Calculated properties

Task: estimate the r2SCAN+rVV10+SOC result for the (101) surface of Ta5RhPt4 [P4/mmm] (11.1 Å film).
Answer: work function Φ 4.7 eV

Q: What does rev-vdW-DF2 give for LiTlHgTe2 [C2/m] (remark: doubtful: it includes the strain energy of another functional's geometry)?
A: The formation enthalpy is -0.4 eV atom⁻¹.

Task: estimate the DFT-PBEsol result for a neutral N-on-C antisite (site 2 of 3) in Hf8C4N3 [C2/m] (30-atom cell).
Answer: mean density of states in a window of roughly ±0.4 eV centred on E_F 0.231 states/eV per atom

Task: estimate the PBEsol+DMFT result for Mn substituting for Li in LiNbO2 [P63/mmc] (5.56% Mn).
Answer: largest paramagnetic-state d-shell local moment at long times 4.783 μ_B and max. d-shell μ_inst 4.806 μ_B

Task: estimate the r2SCAN+D3(BJ) result for a phosphorus-for-tellurium substitution (P_Te) (site 8 of 8) in TiHf2NbTe8 [P1] (1 in 16).
Answer: mean density of states in a window of roughly ±0.4 eV centred on E_F 0.373 states/eV per atom

Q: What does PET-MAD-S 1.6 (machine-learned potential) give for TiPdSi [P-62m]?
A: The atomic volume is 15 Å³ per atom.

Q: What does rVV10 give for a phosphorus-for-tellurium substitution (P_Te) in tetradymite-type Sb2SeTe2 (1 in 14) (remark: doubtful: the k-points may have missed a band edge, or a crossing of bands)?
A: The theoretical largest spacing between adjacent energy levels near the Fermi level is 0.206 eV and the theoretical E_gap (HOMO-LUMO) is 0.000 eV.
Experiment gives undoped Sb2SeTe2 (R-3m) a band gap of 0.34 eV (296 K, optical transmission).

Task: estimate the r2SCAN+rVV10 result for α-Sr2VO4.
Answer: mean density of states in a window of roughly ±0.4 eV centred on E_F 0.266 states/eV per atom, electron spin polarization in an energy window around E_F 94.74 % and largest atomic spin magnetic moment 0.857 μ_B

Task: estimate the HSE12 result for the (10-10) facet of FeNi2 [P-62m] (11.7 Å film) (remark: doubtful: the cells may be in different spin or electronic states, so their differences needn't come from the stated change).
Answer: work function Φ 4.6 eV

Q: What does DFT-PBEsol give for a carbon-for-arsenic substitution (C_As) (site 3 of 5) in In4Ga4P3As5 [Pm] (1 in 10) (remark: doubtful)?
A: The substitutional energy is 2.6 eV.

Q: What does optB88-vdW give for the (110) surface of Pd2Au2Ag3 [C2/m] (3.7 Å film) (remark: doubtful: it includes the strain energy of another functional's geometry)?
A: The surface energy σ is 1.5 J/m2.

Task: estimate the DFT-PBEsol result for the (100) facet of SrIrGe3 [I4mm] (11.1 Å film).
Answer: work function Φ 4.0 eV

Q: What does HSEsol give for the (001) surface of Ti2MoGe2Si4 [C222] (6.5 Å film)?
A: The work function Φ is 3.8 eV.

Task: estimate the HSE06+D3 result for a 2D sheet of P2S3 [Pmn2_1] (4 layers).
Answer: electron affinity (EA) 3.3 eV

Q: What does hybrid DFT (HSE06) give for a neutral missing strontium atom (v_Sr) in SrLaAg2Ge2 [P-3m1] (24-atom cell)?
A: The mean density of states in a window of roughly ±0.4 eV centred on E_F is 0.592 states/eV per atom.

Q: What does DFT (r2SCAN) give for Sc3Pt2Cu3 [P-62m]?
A: The theoretical band gap E_g is 0.0 eV.